Simulation summary

| Formula | Symmetry | System | Functional | Result | lab value |
|---|---|---|---|---|---|
| orthorhombic Ag₂MnTlF₇ | No. 74 | - | PBE+U | lattice constant a 7.873 Å; lattice constant b 11.24 Å; lattice constant c 8.022 Å | - |
| cubic MgYAuPb | No. 216 | - | PBE | lattice constant a 7.229 Å; density 9.095 g/cm³; mean distance to the nearest neighbour 3.130 Å; shortest distance from Y to its first shell of neighbours 3.130 Å; longest distance from Y to its first shell of neighbours 3.130 Å | - |
| hexagonal VAl | No. 187 | under biaxial strain of +1.5% in the (0001) plane | PBEsol | lattice constant a 2.773 Å; lattice constant c 4.347 Å; density 4.471 g/cm³; mean distance to the nearest neighbour 2.699 Å; shortest distance from Al to its first shell of neighbours 2.699 Å; longest distance from Al to its first shell of neighbours 2.773 Å | - |
| wurtzite CdS | No. 186 | - | PBEsol | lattice constant a 4.130 Å; lattice constant c 6.721 Å; density 4.833 g/cm³; mean distance to the nearest neighbour 2.525 Å; shortest distance from Cd to its first shell of neighbours 2.525 Å; longest distance from Cd to its first shell of neighbours 2.530 Å | a = 4.16, c = 6.756 Å (wurtzite), density = 4.82 g/cm³ (hexagonal, 298 K) |
| γ-Ta₅Si₃ | - | under biaxial strain of -2% in the (0001) plane | PBE | lattice constant a 7.375 Å; lattice constant c 5.343 Å; density 13.05 g/cm³; mean distance to the nearest neighbour 2.575 Å; shortest distance from Si to its first shell of neighbours 2.558 Å; longest distance from Si to its first shell of neighbours 3.072 Å | unstrained Ta5Si3 (Mn5Si3 type, P63/mcm): a = 7.459, c = 5.215 Å; unstrained Ta5Si3 (hexagonal, P63/mcm): density = 13.06 g/cm³ (theoretical density) |
| antiperovskite Sr₃SnO | - | - | PBEsol | lattice constant a 5.099 Å; density 4.979 g/cm³; mean distance to the nearest neighbour 2.761 Å | a = 5.139 Å (cubic antiperovskite, single crystal, literature diffraction value), density = 4.78 g/cm³ (perovskite type) |
| rhombohedral ordered Ga₀.₅In₀.₅As₀.₅Sb₀.₅ | No. 160 | under an applied pressure of 1 GPa | PBE | lattice constant a 4.358 Å; lattice constant c 21.34 Å; density 5.411 g/cm³; mean distance to the nearest neighbour 2.574 Å; mean distance from the In site to its 4 nearest neighbours 2.715 Å | - |
| AlSe | - | nanosheet, uniaxially strained by -0.75% along a shortest lattice vector | r2SCAN | lattice constant a 3.735 Å; lattice constant b 9.986 Å; mean distance to the nearest neighbour 2.447 Å; height between the outermost atoms 3.192 Å; shortest distance from Se to its first shell of neighbours 2.447 Å; longest distance from Se to its first shell of neighbours 2.480 Å | - |